First-principles data

PET-MAD-S 1.6 (machine-learned potential) run on CuCd₂AlTe₄ (I-42m) finished: bulk elastic modulus = 45 GPa
GGA-PBEsol run on LiMgPtSb (F-43m) finished: bulk elastic modulus = 94 GPa
MACE-MPA-0 (machine-learned potential) run on Zn₂SeO (P-4m2) finished: bulk elastic modulus = 80 GPa
MACE-MPA-0 (machine-learned potential) run on BaSnSb₂O₈ (C2/m) finished: bulk elastic modulus = 34 GPa
GGA-PBEsol run on BaSrPBr (R3m) finished: bulk elastic modulus = 31 GPa
PBEsol+D3(BJ) run on Cu₃N (Pm-3m) finished: bulk elastic modulus = 144 GPa [observed: bulk modulus 114 GPa (powder, synchrotron X-ray diffraction in a diamond anvil cell)]
MACE-MPA-0 (machine-learned potential) run on Ta5Nb5Mn2 (Pmm2), Pmm2 order with 52% unlike pairs finished: bulk elastic modulus = 192 GPa
PET-MAD-S 1.6 (machine-learned potential) run on Y4Au3Sb (I4/mmm) finished: bulk elastic modulus = 76 GPa